formula; space group; case; theory; result; measured
AlBNP; P3m1; -; DFT (PBEsol); volume 11 Å³ per atom; -
ordered CdS0.5Se0.5; P-4m2; -; GW (G₀W₀@PBE); theoretical band gap 1.5 eV; -
rock-salt TiC; -; (001)-plane biaxial strain: -0.8%; DFT (r2SCAN); "resistivity times mean free path, ρλ (along c) 23.42 10⁻¹⁶ Ω m²; energy relative to the unstrained cell 2.429 meV/atom; mean in-plane stress, positive in tension -4.934 GPa"; -
ordered In0.5Al0.5P; P3m1; (0001)-plane biaxial strain: +1.6%; PBE+SOC; hole mass (harmonic mean over directions) 0.339 m_e; -
HfS; P-6m2; constrained to the TiS lattice; DFT (r2SCAN); density of states within about 0.2 eV of the Fermi level 0.066 states/eV per atom; -
omega-phase Ti; -; (0001)-plane biaxial strain: -0.5%; PET-OMat-S (machine-learned potential); "energy relative to the unstrained cell 0.745 meV/atom; mean in-plane stress, positive in tension -1.400 GPa"; -
HfMoC2; P-4m2; -; AM05; volume 14 Å³ per atom; -
Cs4Cl3F; Pm-3m; -; DFT (LDA); volume 36 Å³ per atom; -
hexagonal diamond Si; P63/mmc; +1.5% shear strain between [1-100] and [11-20]; modified Tersoff (force field); "energy relative to the unstrained cell 0.919 meV/atom; shear stress 0.978 GPa"; -
Al2TaRu3; P4/mmm; -; DFT (r2SCAN); theoretical band gap 0.0 eV; -
half-Heusler LiZnAs; F-43m; -; DFT (PBEsol); theoretical smallest direct gap 0.660 eV; band gap 1.51 eV
Co2RhAl3; P-3m1; -; DFT (PBEsol); "shear modulus (Hill average) 114.5 GPa; Young's modulus (Hill average) 288.2 GPa; highest zone-centre vibration of the computed cell 376.1 cm⁻¹; energy of mixing from CoAl and RhAl in the Pm-3m structure 22.78 meV/atom; Poisson's ratio (Hill average) 0.259; longitudinal speed of sound in a polycrystal 7.092 km/s"; -
3C-GaP; -; under biaxial strain of +2.4% in the (001) plane, other dimensions fixed; revPBE; hole mass (harmonic mean over directions) 0.198 m_e; unstrained GaP (F-43m): hole mass 0.5 m_e (mean value)
hcp Ru; P63/mmc; at 4.5 GPa; EAM (force field); lowest optical phonon at the zone centre (negative if imaginary) 150.8 cm⁻¹; -
ordered Mg0.5Zn0.5Se; P3m1; -; PET-MAD-S 1.6 (machine-learned potential); formation energy -1.2 eV per atom; -
hexagonal close-packed Y; -; -; DFT (PBEsol); "elastic constant C13 24.15 GPa; elastic constant C33 83.40 GPa; elastic constant C44 25.93 GPa; Poisson's ratio (Hill average) 0.239; longitudinal speed of sound in a polycrystal 4.061 km/s; transverse speed of sound in a polycrystal 2.378 km/s"; C13 21 GPa, C33 76.9 GPa (hcp, single crystal, 300 K), C44 24 GPa, Poisson's ratio 0.243 (polycrystal, 295 K), longitudinal speed of sound 4280 m/s (α), transverse speed of sound 2420 m/s (α)